DFT (r2SCAN) gives BaSbS2I (space group Cmcm) a cell volume per atom of 32.5 Å3/atom. hybrid DFT (HSE06) gives rhombohedral Ba7HfSn6O21 (space group R-3m, #166) a cell volume per atom of 14.1 Å3/atom. DFT (r2SCAN) gives tetragonal Ni3CdZn2 (space group P4/mmm, #123) a cell volume per atom of 12.6 Å3/atom. r2SCAN+rVV10 predicts that triclinic Be2Os(CN)6 (space group P1, #1) has a cell volume per atom of 12.7 Å3/atom. hybrid DFT (HSE06) gives beta-SbO2 (space group C2/c) a cell volume per atom of 12.9 Å3/atom. As measured, it has a volume of 12.66 Å³/atom (diffraction). optB86b-vdW gives rhombohedral YInS2 (space group R-3m, #166) a cell volume per atom of 25.2 Å3/atom. r2SCAN+D4 gives monoclinic MoOF4 (space group P21, #4) a cell volume per atom of 13.9 Å3/atom. Measurements on MoOF4 (P21/c) find a volume of 15.25 Å³/atom (diffraction). r2SCAN+rVV10 predicts that AcAgBi2 (space group P4/nmm) has a cell volume per atom of 30.0 Å3/atom. DFT (r2SCAN) predicts that hexagonal ThPtAg (space group P-6m2, #187) has a cell volume per atom of 22.3 Å3/atom. DFT (r2SCAN) gives tetragonal LiPt4Be2 (space group P4/mmm, #123) a cell volume per atom of 12.6 Å3/atom. DFT (r2SCAN) gives LiPtSb (space group P42/mmc) a cell volume per atom of 19.6 Å3/atom. DFT (r2SCAN) gives KWSbO6 (space group Ima2) a cell volume per atom of 15.2 Å3/atom. r2SCAN+rVV10 gives orthorhombic TiBF (space group Cmcm, #63) a cell volume per atom of 10.9 Å3/atom. DFT (r2SCAN) gives orthorhombic SrTa2S4 (space group Pmm2, #25) a cell volume per atom of 21.0 Å3/atom. r2SCAN+rVV10 predicts that cubic Rb2KAs (space group Fm-3m, #225) has a cell volume per atom of 35.8 Å3/atom. r2SCAN+rVV10 gives rhombohedral InSe (space group R-3m, #166) a cell volume per atom of 29.6 Å3/atom. DFT (r2SCAN) gives monoclinic Th3Al2C4 (space group P2/m, #10) a cell volume per atom of 16.8 Å3/atom. DFT (r2SCAN) gives Ca3BN3 (space group P4/mmm) a cell volume per atom of 14.6 Å3/atom. Experiment gives Ca3BN3 (P4/mmm) a volume of 14.78 Å³/atom (diffraction). DFT (PBEsol) predicts that RbInH4 (space group I41/a) has a cell volume per atom of 17.7 Å3/atom. DFT (r2SCAN) gives cubic CuHg (space group Pm-3m, #221) a cell volume per atom of 16.2 Å3/atom. r2SCAN+rVV10 gives tetragonal Sr2SiP4 (space group I-42d, #122) a cell volume per atom of 23.6 Å3/atom. hybrid DFT (HSE06) gives triclinic Hg3W7As2S12 (space group P1, #1) a cell volume per atom of 28.2 Å3/atom. DFT (PBE) predicts that orthorhombic Ta2C (space group Pnnm, #58) has a cell volume per atom of 13.9 Å3/atom. Measurements on Ta2C (P-3m1) find a volume of 13.77 Å³/atom (293 K, diffraction). DFT (r2SCAN) predicts that KInH3 (space group Pm-3m) has a cell volume per atom of 15.0 Å3/atom. r2SCAN+rVV10 gives CdI2-type MnI2 a cell volume per atom of 33.4 Å3/atom. DFT (r2SCAN) predicts that orthorhombic Mn3As2 (space group Amm2, #38) has a cell volume per atom of 17.4 Å3/atom. r2SCAN+rVV10 gives K2P2O5F2 (space group C2/c) a cell volume per atom of 14.9 Å3/atom. In the lab, it shows a volume of 15.64 Å³/atom (diffraction). DFT (r2SCAN) predicts that cubic PaOs2 (space group Fd-3m, #227) has a cell volume per atom of 17.9 Å3/atom. DFT (r2SCAN) predicts that cubic MgRhSn (space group F-43m, #216) has a cell volume per atom of 20.0 Å3/atom. DFT (r2SCAN) gives hexagonal KPt3Al2 (space group P6/mmm, #191) a cell volume per atom of 18.2 Å3/atom. DFT (r2SCAN) predicts that cubic Hf3ZrCN3 (space group Pm-3m, #221) has a cell volume per atom of 11.9 Å3/atom. r2SCAN+rVV10 predicts that monoclinic SrSc2Te4 (space group P2/m, #10) has a cell volume per atom of 33.2 Å3/atom.